Computed values

EuBi2O4Cl in P4/mmm / r2SCAN meta-GGA / mean atomic volume: 17.1 Å³/atom; vs expt.: volume 16.82 Å³/atom (diffraction)
MgZn4S5 in P3m1 / r2SCAN meta-GGA / mean atomic volume: 20.2 Å³/atom
TlSe-type InGaSe2 / r²SCAN+rVV10 / mean atomic volume: 25.3 Å³/atom
TlAuCl4 in C2/c / r²SCAN+rVV10 / mean atomic volume: 27.1 Å³/atom; vs expt.: volume 28.26 Å³/atom (diffraction)
Ag2ZnSiO4 in I-4 / r2SCAN meta-GGA / mean atomic volume: 12.9 Å³/atom; vs expt.: Ag2ZnSiO4 (Pc): volume 12.98 Å³/atom (diffraction)
rocksalt ThP / r2SCAN meta-GGA / mean atomic volume: 25.3 Å³/atom; vs expt.: volume 24.80 Å³/atom (diffraction)
NaCdPO4 in Pnma / r2SCAN meta-GGA / mean atomic volume: 12.7 Å³/atom; vs expt.: NaCdPO4 (Pna21): volume 12.71 Å³/atom (diffraction)
Zn2P2Se6 in R-3 / r²SCAN+rVV10 / mean atomic volume: 22.8 Å³/atom
Zn3MoN4 in Pmn2_1 / r2SCAN meta-GGA / mean atomic volume: 12.1 Å³/atom; vs expt.: volume 12.33 Å³/atom (295 K, diffraction)
AgMgCr4Se8 in F-43m / r2SCAN meta-GGA / mean atomic volume: 21.9 Å³/atom
SnV3O8 in Cm / r²SCAN+U / mean atomic volume: 12.2 Å³/atom
HfS2 in P2_1/m / r2SCAN meta-GGA / mean atomic volume: 20.1 Å³/atom
BaAlGeH in P3m1 / r2SCAN meta-GGA / mean atomic volume: 21.5 Å³/atom; vs expt.: volume 21.32 Å³/atom (300 K, diffraction)
CaIn2F8 in C2/m / r2SCAN meta-GGA / mean atomic volume: 14.5 Å³/atom
monoclinic Fe3Se4 in C2/m / r²SCAN+rVV10 / mean atomic volume: 18.9 Å³/atom; vs expt.: volume 17.70 Å³/atom (diffraction)
La5Y3O12 in I2_12_12_1 / r2SCAN meta-GGA / mean atomic volume: 17.1 Å³/atom
inverse spinel Co2TiO4 in Imma / r²SCAN+U / mean atomic volume: 10.8 Å³/atom
RbZnVF6 in Imma / r²SCAN+U / mean atomic volume: 15.4 Å³/atom
Ba2NCl in R-3m / r²SCAN+rVV10 / mean atomic volume: 27.3 Å³/atom
BiRuO4 in C2/c / r2SCAN meta-GGA / mean atomic volume: 12.4 Å³/atom
SrCu2(BO3)2 in I4/mcm / r2SCAN meta-GGA / mean atomic volume: 12.3 Å³/atom; vs expt.: volume 12.25 Å³/atom (diffraction)
Ba4SrS5 in Immm / r²SCAN+rVV10 / mean atomic volume: 31.6 Å³/atom
Sr3Ti2VO9 in C2/m / r²SCAN+U / mean atomic volume: 11.8 Å³/atom
K2CuP2O7 in P-42_1m / r2SCAN meta-GGA / mean atomic volume: 14.9 Å³/atom; vs expt.: volume 14.76 Å³/atom (100 K, diffraction)